DFT results

crystal  space group  observed  method  E_form [eV atom⁻¹]
AgAu2La8  No. 12  -  r2SCAN  -0.38
CuFeNi2  No. 139  -  r2SCAN  -0.05
TbYV2O8  I-4m2  -  r2SCAN  -3.30
Mn2Ni9Ge  P4/mmm  -  r2SCAN  -0.21
K2LiCuF6  Fm-3m  -  r2SCAN  -2.63
Cu2SnS3  Cmc21  Cu2SnS3 (Cc): formation enthalpy -0.4557 eV/atom (powder, measured enthalpy of 2CuS + SnS reaction)  r2SCAN  -0.41
La2Pd4SbSn3  No. 115  -  r2SCAN  -0.87
GaLa2O6Sc  No. 14  -  r2SCAN  -3.40
AcO6Ra2Ta  No. 12  -  r2SCAN  -3.27
NOPu2  No. 166  -  r2SCAN  -2.27
IrNiRuV  No. 47  -  r2SCAN  -0.33
F6HHgRb2  No. 12  -  r2SCAN  -2.09
Br2O2Rb2  No. 164  -  r²SCAN+rVV10  -1.30
AgMnOTe  No. 129  -  r2SCAN  -0.94
NP3S4Y8  No. 166  -  r2SCAN  -2.08
Ga2RuY8  No. 12  -  r2SCAN  -0.33
TaTe6V2  No. 12  -  r²SCAN+rVV10  -0.45
Fr2PaTe3  C2/m  -  r²SCAN+rVV10  -1.20
OSi2Sr6  No. 14  -  r2SCAN  -0.91
LiSrLaTi3O9  P3m1  -  r2SCAN  -3.34
Ca2YZn2  P4/mbm  -  r2SCAN  -0.17
CuLa2O6Ti  No. 14  -  r²SCAN+U  -3.12
FeIO6Ra  No. 149  -  r2SCAN  -1.45
Pd6PtGe  Cmmm  -  r2SCAN  -0.19
C18H9Cl3N6O3  P-1  -  r²SCAN+rVV10  -0.06
F7Na3Np  No. 8  -  r2SCAN  -3.45
Mg2Ir3Zn  P63/mmc  -  r2SCAN  -0.28
Cl12Np2Rb5  No. 2  -  r²SCAN+U  -2.23
In2MnPd5  No. 69  -  r2SCAN  -0.49
AlAu11Ca  No. 12  -  r2SCAN  -0.28
Ni9Sc2Sn  No. 123  -  r2SCAN  -0.28
S9Sb4Sr3  No. 33  -  r²SCAN+rVV10  -1.17